Calculated properties

compound; space group; case; theory; remark; result; experiment
L12 PdCu3; Pm-3m; -1% uniaxial strain along [001]; r2SCAN; -; "electronic DOS in a window of about ±0.2 eV centered on the Fermi energy 0.362 states/eV per atom; mean Fermi velocity ⟨v_F⟩ 7.304 10⁵ m/s; strain energy per atom 0.386 meV per atom; uniaxial stress σ (positive in tension) -0.906 GPa"; -
SiIn; I4̄m2, No. 119; -; PBEsol; -; ΔE_f 0.35 eV atom⁻¹; -
ScAgLiAl intermetallic; F4̄3m, No. 216; -; MACE-MPA-0 (machine-learned potential); -; "isotropic shear modulus μ (Hill approximation) 38.45 GPa; isotropic Young's modulus in the Voigt–Reuss–Hill (VRH) scheme 97.51 GPa; C11 95.59 GPa; C12 57.33 GPa; C44 61.15 GPa; isotropic Poisson ratio (VRH) 0.268"; -
PtTiZrHfS₈; P2/m, No. 10; -; rev-vdW-DF2; -; median of the energy distribution of optical transitions 2.571 eV; -
Ti₃Se₄ (titanium selenide); C2/m, No. 12; +1.5% strain applied along the [001] axis; PBEsol; -; "first-shell Ti bond distance (max.) 2.744 Å; strain averaged over the two transverse directions -0.527 %"; -
CdGe2; R-3m; -; r2SCAN; without LO-TO splitting; highest Γ-point phonon frequency 228 cm-1; -
Co₈Mn₃AlGa₄ intermetallic; Pm3̄m, No. 221; -; LDA; -; "electronic DOS in a window of about ±0.4 eV centered on the Fermi energy 0.749 states/eV per atom; degree of spin polarisation around E_F 53.33 %; largest local magnetic moment (spin contribution) 2.589 μB"; -
PtNi intermetallic; Pmmn, No. 59; -1% strain applied along the [001] axis; PBEsol; -; "electronic DOS in a window of about ±0.2 eV centered on the Fermi energy 1.500 states/eV per atom; degree of spin polarisation around E_F -56.25 %; largest local magnetic moment (spin contribution) 0.731 μB; magnetocrystalline anisotropy energy (MAE, easy axis positive) 0.587 meV per atom; E_MCA/V (easy axis positive) 7.292 MJ/m³; orbital magnetic moment of the most magnetic element 0.023 μB"; unstrained Ni0.5Pt0.5 (alloy, Fm-3m): ordered moment = 0.28 μB (for Ni, magnetic diffuse neutron scattering)
cubic cadmium sulfide; F4̄3m, No. 216; -; LDA; -; volume 24.1 Å3/atom; volume = 24.81 Å³/atom (diffraction)
Ni₂CoAgIn₂ intermetallic; Amm2, No. 38; -; MACE-MPA-0 (machine-learned potential); -; volume 17.8 Å3/atom; -
hexagonal nickel selenide; P6₃/mmc, No. 194; -; PET-OMat-S (machine-learned potential); -; "C44 23.45 GPa; isotropic Poisson ratio (VRH) 0.385; polycrystalline longitudinal sound velocity 4.445 km s⁻¹; speed of sound (shear waves, polycrystal) 1.920 km s⁻¹; elastic-constant Debye temperature T_D 259.6 K"; -
Ag₅Al₆ intermetallic; Immm, No. 71; lattice fixed to that of Ir₅Al₆; AM05; -; electronic DOS in a window of about ±0.4 eV centered on the Fermi energy 0.240 states/eV per atom; -
Hf₂ZrSnS₈ (hafnium zirconium tin sulfide); P1, No. 1; 1.5 GPa; rev-vdW-DF2; doubtful; CBM effective mass 0.49 m_0; -
MnAu₂Al intermetallic; Pmmm, No. 47; -; PBEsol+DMFT; -; calculated E_gap 0.00 eV; -
TaPtS₄ (tantalum platinum sulfide); P2/m, No. 10; -; r2SCAN+rVV10; -; mean bond length between the Ta site and its 6 nearest neighbours 2.465 Å; -
TaNbSe (tantalum niobium selenide); P4mm, No. 99; -; MS2; -; electronic DOS in a window of about ±0.2 eV centered on the Fermi energy 0.596 states/eV per atom; -
PbBi2S4; R-3m; -3% biaxial strain in the (0001) plane; vdW-DF-C09; -; "strain energy per atom 13.96 meV per atom; half-trace of the in-plane stress tensor (compression negative) -3.002 GPa"; -
Ru₂RhNiAl₄ intermetallic; P4mm, No. 99; -; r2SCAN; -; bulk modulus B_0 205 GPa; -
LaGaO3; Imma; -; LAK; -; calculated E_gap 4.44 eV; LaGaO3 (Pnma): band gap = 4.4 eV
L-cysteine form I (C₃H₇NO₂S); -; -; rVV10; -; ΔE_f -0.49 eV atom⁻¹; formation enthalpy = -534.1 kJ/mol (quoted from NIST WebBook)
Nb₆NiBi₂ intermetallic; P6̄2m, No. 189; lattice fixed to that of Mn₆NiBi₂; PBEsol; -; electronic DOS in a window of about ±0.2 eV centered on the Fermi energy 0.696 states/eV per atom; -
ordered Mg₀.₄Hg₀.₆Se₀.₂Te₀.₈; Immm, No. 71; -; vdW-DF2; -; electronic DOS in a window of about ±0.2 eV centered on the Fermi energy 0.427 states/eV per atom; -
In₂Au₄BiSb (indium gold bismuth antimonide); Amm2, No. 38; +1.6% strain applied along the [010] axis; HSE06; -; electronic DOS in a window of about ±0.4 eV centered on the Fermi energy 0.327 states/eV per atom; -
Zr₃NbTi₂Ge₄ (zirconium niobium titanium germanide); Amm2, No. 38; -0.8% biaxial strain parallel to (100); PBEsol+DMFT; -; "largest long-lived d-shell local moment in the paramagnetic state 0.287 μB; maximum instantaneous local moment of a d shell 1.746 μB; quasiparticle mass renormalization 1.154"; -